DFT (PBEsol) run on SrCa₂S₃ in P3̄m1 finished: second-order elastic constant C13 = 38.07 GPa, second-order elastic constant C33 = 100.1 GPa, second-order elastic constant C44 = 47.27 GPa, ν (Hill average) = 0.229, v_L (polycrystal) = 5.992 km s⁻¹, v_t (polycrystal) = 3.555 km s⁻¹
hybrid DFT (HSE06) run on CSi3Ge4 in R3m finished: density of states N(E) averaged over approximately E_F ± 0.2 eV = 0.030 states/eV per atom
SevenNet-0 (machine-learned potential) run on SrMgAu2Si2 in P-3m1 finished: volume per atom = 21.0 A^3/atom
hybrid DFT (HSE06) run on Cs₂SrF₄ in I4/mmm, -0.5% biaxial strain in the (001) plane (remark: without LO-TO splitting) finished: top zone-centre optical mode = 358 cm⁻¹
MACE-MPA-0 (machine-learned potential) run on HfNi₃Zn₄ in I4/mmm finished: second-order elastic constant C44 = 67.96 GPa, ν (Hill average) = 0.338, v_L (polycrystal) = 4.508 km s⁻¹, v_t (polycrystal) = 2.228 km s⁻¹, Debye characteristic temperature from elastic data = 310.9 K
DFT (LDA) run on Li2CaOS in P4/mmm finished: E_form = -2.22 eV atom⁻¹
hybrid DFT (HSE06) run on VW₂Mo₅ in I4/mmm finished: minimum optical phonon frequency ω_min at the Γ point (imaginary modes negative) = 145.4 cm⁻¹
MACE-MPA-0+D3(BJ) (machine-learned potential) run on NaIrTe₂ in P6₃/mmc finished: minimum optical phonon frequency ω_min at the Γ point (imaginary modes negative) = 18.50 cm⁻¹
DFT (PBEsol) run on B4PAsSb2 in R3m (remark: doubtful) finished: ε_∞ (isotropic average) = 10.68, κ_l,avg (300 K) = 132.1 W/(m·K), lattice contribution to the thermal conductivity normal to the c axis at 300 K = 162.1 W/(m·K), phonon thermal conductivity along the c-axis at 300 K = 72.03 W/(m·K), isotopically pure lattice thermal conductivity κ_pure at 300 K, averaged over x, y and z = 156.8 W/(m·K), mean long-wavelength refractive index = 3.267
hybrid DFT (HSE06) run on Be₂ZnCdS₄ in Pc finished: minimum optical phonon frequency ω_min at the Γ point (imaginary modes negative) = 69.02 cm⁻¹
PET-MAD-S 1.6 (machine-learned potential) run on RbIF in I4/mmm (remark: without LO-TO splitting) finished: top zone-centre optical mode = 280 cm⁻¹
hybrid DFT (HSE06) run on CsKBr₂ in Fm3̄m, on the lattice of RbKBr2 finished: calculated band-gap energy = 5.52 eV
PET-OMat-S (machine-learned potential) run on WCoIr in Imm2 finished: arithmetic mean of the Voigt and Reuss shear moduli = 121.7 GPa, Hill-averaged Young's modulus = 318.4 GPa, ν (Hill average) = 0.309, v_L (polycrystal) = 5.014 km s⁻¹, v_t (polycrystal) = 2.638 km s⁻¹, Debye characteristic temperature from elastic data = 366.4 K
DFT (LDA) run on anatase (TiO₂) finished: volume per atom = 11.1 A^3/atom [lab value: volume = 11.36 Å³/atom (diffraction)]
DD-RSH-CAM run on RbTlGeCl₅Br in Imm2 finished: calculated band-gap energy = 4.11 eV
DFT (r2SCAN) run on Ag2NaInBr4 in P2/m, on the lattice of K2NaInBr4 finished: minimum optical phonon frequency ω_min at the Γ point (imaginary modes negative) = -57.11 cm⁻¹
DFT (r2SCAN) run on MgO in P6₃mc, on the lattice of ZnO finished: minimum optical phonon frequency ω_min at the Γ point (imaginary modes negative) = 48.71 cm⁻¹
DFT (PBEsol) run on In2AlGaP2Sb2 in Cm finished: E_form = -0.18 eV atom⁻¹
SG4 run on ilmenite-type ZnTiO₃, +2.4% biaxial strain in the (0001) plane finished: calculated minimum vertical band gap = 3.050 eV [lab value: unstrained ZnTiO3 (R-3): band gap = 3.1 eV]
DFT (r2SCAN) run on KO3Cl phase II in R3m finished: density = 2.558 g/cm³, average distance from each atom to its closest neighbor = 1.769 Å, cell parameter a = 5.748 Å, average nearest-neighbor distance at the 19-coordinate K site = 3.324 Å [lab value: KO3Cl (P21/m): density = 2.34 g/cm³ (290 K)]
hybrid DFT (HSE06) run on Al₅Y in P4/mmm finished: calculated band-gap energy = 0.00 eV
MACE-MPA-0 (machine-learned potential) run on ZrTi2Al2 in P4/mbm finished: E_form = -0.33 eV atom⁻¹
DFT (r2SCAN) run on KAuH3 in I4/mmm (remark: doubtful) finished: electron band mass = 0.26 mₑ
rVV10 run on Mg₃AlGaSe₆ in R3m, -1.5% uniaxial strain along [1-100] finished: minimum optical phonon frequency ω_min at the Γ point (imaginary modes negative) = 20.27 cm⁻¹